Q: What does MACE-MPA-0 (machine-learned potential) give for intermetallic Mn3Fe2Co3 (Pmm2, orthorhombic)?
A: The polycrystalline shear wave velocity is 3.102 km s⁻¹ and the Debye temperature from elastic wave velocities is 465.1 K.

Task: estimate the HSE result for a (100) slab of intermetallic SrMgPt2Sn (I-4m2, tetragonal) (4.3 Å slab) (remark: doubtful).
Answer: electronic DOS in a window of about ±0.2 eV centered on the Fermi energy 0.583 states/eV per atom

Q: What does GGA-PBEsol give for a neutral palladium-on-magnesium antisite defect in intermetallic MgPd4Zn3 (P4/mmm, tetragonal) (32-atom simulation cell)?
A: The electronic DOS in a window of about ±0.4 eV centered on the Fermi energy is 0.241 states/eV per atom.

As measured, SrCu2O3 (Cmmm) has a = 3.931, b = 11.563, c = 3.493 Å (powder, diffraction, on the paper's own axes).
Task: estimate the r²SCAN result for strontium copper oxide (SrCu2O3) (Cmmm, orthorhombic).
Answer: unit-cell edge length a 3.927 Å, lattice constant b 11.48 Å and unit-cell parameter c 3.512 Å

Q: What does r²SCAN give for a substitutional tungsten impurity at the niobium site in intermetallic TiNb2Mo (Fm-3m, cubic) (1-in-32 replacement)?
A: The unit-cell edge length a is 6.462 Å, the average distance from the dopant site to its 8 nearest neighbors is 2.758 Å and the per-atom volume change ΔV/V0 is -0.232 %.

Task: estimate the r2SCAN+D3(BJ) result for a (10-10) slab of potassium rhodium telluride (KRhTe2) (P-3m1, trigonal) (10.6 Å slab).
Answer: computed smallest direct gap 0.351 eV

Task: estimate the r²SCAN result for strontium hafnium titanium oxide (Sr4Hf2Ti2O11) (Pm, monoclinic).
Answer: avg. distance from Ti to its 5 NNs 1.968 Å and avg. distance from Hf to its 5 NNs 2.057 Å

Task: estimate the HSE result for Ra4Mg4SbP3H4 (P3m1, trigonal).
Answer: E_form -0.79 eV per atom

Q: What does GGA-PBEsol give for potassium lanthanum niobium oxide (KLaNb2O6) (I-42m, tetragonal)?
A: The average volume per atom is 12.8 Å³ per atom.

Q: What does GGA-PBEsol give for a neutral cadmium-site vacancy (site 2 of 3) in Cd3Zn5S4Se4 (P3m1, trigonal) (48-atom host supercell, chemical potentials taken from the elemental phases)?
A: The formation energy is 2.61 eV.

Task: estimate the GGA-PBEsol result for a substitutional silver impurity at the nickel site in Ti2Pt2NiCuAl2 (P-4m2, tetragonal) (1-in-4 replacement).
Answer: electronic DOS in a window of about ±0.4 eV centered on the Fermi energy 0.581 states/eV per atom

Q: What does r²SCAN give for a substitutional boron impurity at the nitrogen site (next to 3 Ti and 3 Zr) in zirconium titanium vanadium nitride (ZrTiV2N4) (R-3m, rhombohedral) (B doping level: 4.17%) (remark: doubtful: the cells may differ in a second way, such as a distortion that only some of them made, so their differences needn't come from the stated change)?
A: The electronic DOS in a window of about ±0.4 eV centered on the Fermi energy is 0.541 states/eV per atom.